Computed values

formula & symmetry & system & functional & remark & result & measured \\
\hline
Sm5Bi4Te & I4/m & neutral Te vacancy & r2SCAN+rVV10 & 4f moments left out & total magnetic moment change ΔM upon vacancy formation 0.00 Bohr magnetons & - \\
tetragonal TaVW & I4mm, #107 & - & r2SCAN meta-GGA & - & density ρ 14.67 g/cm³; cohesive energy 6.91 eV/atom; total density of states (TDOS) at E$_F$ 1.022 per eV per atom & - \\
monoclinic Ba$_{17}$PbCr$_{12}$S$_{36}$ & C2, #5 & - & HSE06 hybrid DFT & the magnetic order is undecided & net magnetic moment μ 0.00 Bohr magnetons per atom & - \\
Cu3As & P63/mmc & - & r2SCAN meta-GGA & - & cell volume per atom 12.8 Å³ per atom & Cu3As (P-3c1): volume = 13.48 Å³/atom (diffraction) \\
orthorhombic NbPtTe$_5$ & Cmcm, #63 & - & r2SCAN+rVV10 & - & cell volume per atom 28.1 Å³ per atom & - \\
rhombohedral GaAlAsP & R3m, #160 & chlorine in an interstitial position (Cl$_\text{i}$) & the study of a defect (r2SCAN, against HSE06's band edges) & - & formation energy of the defect with the Fermi level at mid-gap, under growth conditions that favour it 4.03 eV; interstitial formation energy at mid-gap (elemental reference) 2.11 eV & - \\
monoclinic Ge$_4$SiSe$_6$ & Cc, #9 & indium dopant on a silicon site (In$_\text{Si}$) & a hydrogen-like model (on r2SCAN+rVV10's band mass) & a hydrogen-like estimate & acceptor level above the VBM 0.03 eV; min(E$_T$ − E$_V$, E$_C$ − E$_T$) for the deepest defect level 0.03 eV & - \\
tetragonal TlLaTe$_4$ & P4/nbm, #125 & elements: metals & r2SCAN+rVV10 & - & lowest antisite pair formation energy 0.88 eV & - \\
LaAgAs2 & Pbcm & - & r2SCAN meta-GGA & - & cell volume per atom 23.0 Å³ per atom & - \\
rhombohedral AgAu$_3$S$_2$(20$\bar{2}$5) slab & R$\bar{3}$m, #166 & - & r2SCAN meta-GGA & - & γ$_{surf}$ 0.42 J m⁻² & - \\
CCTO (CaCu$_3$Ti$_4$O$_{12}$) & - & neutral oxygen vacancy (V$_\text{O}$) & DFT (PBEsol) & - & total magnetic moment change ΔM upon vacancy formation 0.66 Bohr magnetons & - \\
tetragonal CdAu$_2$SiO$_4$ & I$\bar{4}$, #82 & - & HSE06 hybrid DFT & - & HSE06 conduction-band complexity factor 1; HSE06 electron effective mass along the lightest direction 0.54 m0; maximum eigenvalue of the electron effective mass tensor at the HSE06 level 0.55 m0; assured electron complexity factor (HSE06) 1; assured electron density-of-states effective mass (HSE06) 0.54 m0; minimum vertical separation between the two lowest conduction bands near the CBM (HSE06, up to 5 eV) 4.47 eV & - \\
tetragonal Sr$_3$Ag$_2$ & P4/mbm, #127 & - & r2SCAN meta-GGA & - & shear modulus of elasticity 11 GPa; modulus of elasticity 29 GPa & - \\
B33 TiNi & Cmcm & (010) surface & r2SCAN meta-GGA & - & adsorption energy of the undissociated NH$_3$ molecule with the r²SCAN meta-GGA -1.19 eV & - \\
monoclinic HgCd$_{24}$Be$_7$O$_{32}$ & Cm, #8 & - & HSE06 hybrid DFT & - & heat of formation -1.33 eV/atom & - \\
rhombohedral Ti$_5$Ga$_2$C$_3$ & R$\bar{3}$m, #166 & - & r2SCAN meta-GGA & - & bulk modulus B$_0$ 163 GPa & - \\